Simulation summary

| compound | space group | case | method | V/N [Å³ per atom] | experiment |
|---|---|---|---|---|---|
| In<sub>4</sub>As<sub>3</sub>N | P-43m | - | GFN1-xTB (tight binding) | 24.6 | - |
| PtAg | P-6m2 | - | PET-OMat-S (machine-learned potential) | 16.4 | - |
| Na<sub>2</sub>PtO<sub>6</sub> | R-3 | - | LAK | 11.4 | - |
| ZrRuN<sub>2</sub> | R-3m | - | optB88-vdW | 10.7 | - |
| Ho<sub>2</sub>CoIn<sub>8</sub> | P4/mmm | - | DFT (PBE) | 23.4 | - |
| ordered In<sub>0.75</sub>Ga<sub>0.25</sub>Se | P3m1 | uniaxial strain ε = -0.5% along [0001] | PBE+D3(BJ) | 28.1 | - |
| MoSn<sub>2</sub> | P6<sub>2</sub>22 | - | MACE-MPA-0 (machine-learned potential) | 19.6 | - |
| ordered Ga<sub>1.5</sub>Al<sub>0.5</sub>O<sub>3</sub> | R3 | - | GFN1-xTB (tight binding) | 10.3 | - |
| SrNb<sub>2</sub>C<sub>2</sub> | P2/m | - | r2SCAN meta-GGA | 17.6 | - |
| ordered Ta<sub>0.5</sub>Nb<sub>0.5</sub>P | Pmm2 | - | r2SCAN meta-GGA | 15.9 | - |
| TiCoSi | Pnma | +3% uniaxial strain along [010] | PET-MAD-S 1.6 (machine-learned potential) | 12.9 | - |
| Mg<sub>4</sub>SnGeSi<sub>2</sub>N<sub>8</sub> | P1 | - | MACE-MPA-0 (machine-learned potential) | 12.1 | - |
| Al<sub>3</sub>GaSb<sub>2</sub>As<sub>2</sub> | Fmm2 | - | PET-OMAD-S (machine-learned potential) | 25.8 | - |
| TiSnNbSe<sub>6</sub> | Cm | - | PBE+D3(BJ) | 22.5 | - |
| PtNi3 | C2/m | - | DFT (PBE) | 12.2 | - |
| Ba<sub>2</sub>TiPbO<sub>6</sub> | P4/mmm | P = 7.5 GPa | DFT (PBE) | 13.9 | - |
| tetragonal CsO<sub>2</sub> | - | P = 1.5 GPa | DFT (PBE) | 22.7 | CsO2 (I4/mmm) at ambient pressure: volume = 24.55 Å³/atom (diffraction) |
| TaTi<sub>3</sub>Si<sub>4</sub> | Pmmm | uniaxial strain ε = -1.5% along [100] | PET-OMat-S (machine-learned potential) | 15.0 | - |
| Pt<sub>3</sub>Ni<sub>3</sub>P<sub>2</sub> | P-4m2 | - | RPBE | 13.5 | - |
| Sn<sub>3</sub>Bi<sub>2</sub> | Pn-3m | P = 0.5 GPa | DFT (PBEsol) | 36.9 | - |
| SnSi11 | R3 | +4.5% biaxial strain in the (0001) plane | GFN1-xTB (tight binding) | 24.3 | - |
| SrZn<sub>2</sub>Sb<sub>2</sub> | P-3m1 | P = 8 GPa | DFT (PBEsol) | 23.2 | SrZn2Sb2 (P-3m1) at ambient pressure: volume = 27.06 Å³/atom (diffraction) |
| CoGa2O4 | Fd-3m | -1% uniaxial strain along [110] | DFT (PBE) | 10.7 | - |
| InAl<sub>2</sub>N<sub>3</sub> | P3m1 | - | optB88-vdW | 12.5 | - |